Calculated properties

PET-OMAD-S (machine-learned potential) run on TaCr (Pm-3m) finished: bulk modulus B_0 = 209 GPa
AM05 run on MoPt2 (Immm), uniaxial [010] strain of -3% finished: mean atomic volume = 15 Å³ per atom; vs expt.: unstrained MoPt2 (Immm): volume 15.06 Å³/atom (diffraction)
vdW-DF-cx run on PtAlSi (F-43m) finished: DOS within ~0.2 eV of E_F = 0.337 states/eV per atom, mean carrier speed at the Fermi energy = 9.176 10⁵ m/s
PBEsol run on shirokshinite (KNaMg2Si4O10F2), ε = -4.5% along [100], all other strain components zero finished: theoretical minimum vertical band gap = 5.367 eV
PBEsol run on CaIn2PbIBr5 (P1) finished: Hill shear modulus = 4.79 GPa, isotropic Young's modulus in the Voigt–Reuss–Hill (VRH) scheme = 13.26 GPa, highest zone-center phonon frequency of the computed cell = 186.8 cm^-1, mixing energy relative to CaIn2PbBr6 and CaIn2PbI6 in the R3 structure = 1.184 meV/atom, polycrystalline Poisson's ratio ν (Hill average) = 0.383, longitudinal sound velocity v_l (polycrystalline) = 2.353 km/s
r2SCAN run on Cd3S2Se (R3m) finished: crystal density = 5.014 g cm⁻³, mean distance to the closest neighbouring atom = 2.563 Å, lattice parameter a = 4.219 Å, cell length c = 30.96 Å, Cd-site bond length averaged over the 4 nearest neighbours = 2.583 Å
r²SCAN+SOC run on Ba3InN3 (P6_3/m), constrained to the Ba3GaN3 lattice finished: theoretical minimum vertical band gap = 0.689 eV
r2SCAN run on InSnSb (F-43m) finished: mean atomic volume = 32 Å³ per atom